Calculated properties

## Ge3 Si1 Sn2 [Imm2], (100) face, 8.3 Å thick hydrogen-passivated film
DFT-r2SCAN results
valence band maximum below the vacuum level: 4.54 eV

## Ge3 N8 Si1 Sn2 [C2/m], neutral Li interstitial (Liᵢ), calculated in a cell of 28 atoms
DFT-PBEsol results
maximum host-atom displacement: 0.308 angstrom

## Al2 As2 In3 Sb3 [Imm2], (100) face, 6.7-Å-thick slab
DFT-PBE results
surface energy σ: 0.47 J m-2

## rock-salt TlBr [Fm-3m]
DFT-PBE results
a-axis lattice constant: 6.774 angstrom
experiment: TlBr (Fm-3m): a = 6.56 Å (film)

## Hf1 O8 Zr3 [Immm], (001) face, 6.9-Å-thick slab
DFT-r2SCAN results
surface energy σ: 0.89 J m-2

## Mo1 N2 W1 [Imm2]
DFT-PBEsol results
remark: doubtful: it includes the strain energy of another functional's geometry
formation energy: -0.63 eV atom⁻¹

## baddeleyite (ZrO₂), neutral Zr self-interstitial (Zrᵢ), 24-atom host supercell, Zr-rich regime
DFT-PBE results
E_form: 4.20 eV

## H4 Li4 Rh1 [I4/m]
PBE+rVV10L results
N(E) within ~0.2 eV of E_F: 0.136 states/eV per atom

## Si2 W1, (110) slab, ~11 Å thick, outermost W replaced by Nb
DFT-PBEsol results
work function φ: 3.76 eV

## LuScPt2Bi2 [R3m], Ag substituting for Pt (next to 4 Bi, 3 Lu and 1 Sc), 1 in 8
DFT-PBE results
substitutional energy: 2.19 eV

## Ca1 Si2 Zr1 [Amm2], (010) face, 10.2-Å-thick slab
DFT-PBEsol results
DOS at E_F: 0.691 states/eV per atom

## Ge1 N2 S1 Si1 [Cm]
DFT-PBE results
calculated density: 3.530 g/cc
avg. NN distance r_NN: 1.848 angstrom
a-axis lattice constant: 5.692 angstrom
b-axis lattice constant: 10.55 angstrom
c: 5.038 angstrom
interaxial angle β in the conventional cell: 90.09 deg

## Ge2 Si1 Sn1 [I-42d]
PET-OMAD-S (machine-learned potential) results
formation energy: 0.04 eV atom⁻¹

## Ge2 N4 Si1 [P2₁/m], (010) face, 7.6-Å-thick slab
DFT-PBEsol results
avg. NN distance r_NN: 1.752 angstrom
distance between the top and bottom atomic planes of the slab: 6.707 angstrom
separation of the closest pair of atoms: 1.629 angstrom

## Sb2 Te3 [R-3m], isolated sheet, 2 monolayers
DFT (LDA) results
electron affinity: 4.56 eV

## In [I4/mmm], (001) surface, 11.4 Å film
PW91 results
work function φ: 3.91 eV
experiment: In (tetragonal, I4/mmm): work function = 4.12 eV

## Ac [Fm-3m], (110) surface, 11.7 Å film
DFT-PBEsol results
work function φ: 2.83 eV

## C3 Ge3 Si2 [P3m1], neutral Ge vacancy (VGe) (site 2 of 3), 32-atom cell, chemical potentials of the pure elements
DFT-PBEsol results
remark: doubtful: it includes the strain energy of another functional's geometry
E_form: -1.43 eV

## Ge3 Si2 [R-3m], neutral antisite Ge on the Si sublattice (GeSi) (next to 4 Ge), 30-atom host supercell, Ge-rich regime
PET-OMat-S (machine-learned potential) results
E_form: 0.01 eV

## Cd2 O4 Sn1 [Pbam], (010) face, 14.9-Å-thick slab
HSE06@PBE results
electron affinity: 5.22 eV

## InGaAlAs3 [Imm2], (010) surface, 8.2 Å film
PBE+D3(BJ) results
remark: doubtful: it includes the strain energy of another functional's geometry
surface energy σ: 0.79 J m-2

## Al4 Cu1 [C2/m], (001) face, 11.9-Å-thick slab
DFT-r2SCAN results
computed band gap E_g: 0.00 eV

## Se3 Te1 W2 [P3m1], substitutional As impurity at the Se site (AsSe) (site 3 of 3), 16.7% As-doped
SCAN results
remark: doubtful
net spin magnetic moment per cell: 0.281 Bohr magnetons
largest on-site spin moment: 0.141 Bohr magnetons

## Li2 Na2 Se1 Te1 [R3m], substitutional Zn impurity at the Na site (ZnNa) (next to 6 Li, 1 Se and 3 Te), 25% Zn-doped
DFT-PBEsol results
a-axis lattice constant: 4.756 angstrom
c: 22.08 angstrom
average bond length at the dopant site (10 nearest neighbors): 3.101 angstrom
volume change per atom: -2.757 %